With HSE06, we obtain for RbTaF3 [Pm-3m] (-1.5% biaxial strain in the (001) plane) a volume per atom of 16 A^3/atom.
With LDA+U, we obtain for F1 Gd1 O1 [P4/nmm, tetragonal] a volume per atom of 12 A^3/atom.
Calculations on PbGe [P3m1] with r²SCAN yield a volume per atom of 32 A^3/atom.
With GGA-PBEsol, we obtain for Cu1 Ir1 Mg4 [I422, tetragonal] (at 5 GPa) a volume per atom of 17 A^3/atom.
Calculations on Be2CdZn2S5 [R3m] with mBEEF yield a volume per atom of 19 A^3/atom.
With HISS, we obtain for Al3 In3 Mn2 Ru4 [I4/mmm, tetragonal] a volume per atom of 16 A^3/atom.
Calculations on Cd1 In2 Se1 Te3 [P1, triclinic] with GGA-PBEsol yield a volume per atom of 33 A^3/atom.
With vdW-DF3-opt2, we obtain for Ca6 Ge1 O8 [Fm-3m, cubic] a volume per atom of 14 A^3/atom.
With r²SCAN, we obtain for CeAu2Si2 [I4/mmm] a volume per atom of 19 A^3/atom. Measurements on it find a volume of 18.89 Å³/atom (diffraction).
Calculations on Al1 F6 Sr1 [Fm-3m, cubic] with r²SCAN yield a volume per atom of 19 A^3/atom.
Calculations on Ba1 F6 V1 Zn1 [P312, trigonal] with HSE06 yield a volume per atom of 16 A^3/atom.
With PET-OMat-S (machine-learned potential), we obtain for ordered In0.4Al0.6Sb [R3m, rhombohedral] a volume per atom of 33 A^3/atom.
With r²SCAN, we obtain for BaGeP2 [I-42d] a volume per atom of 26 A^3/atom.
With PET-OMat-S (machine-learned potential), we obtain for Ca1 O2 [Immm, orthorhombic] a volume per atom of 13 A^3/atom.
With EAM (force field), we obtain for Al1 Co3 W2 [Cmmm, orthorhombic] a volume per atom of 14 A^3/atom.
Calculations on Ag1 Au1 Hf8 Rh2 [I4/mmm, tetragonal] with r2SCAN+SOC yield a volume per atom of 19 A^3/atom.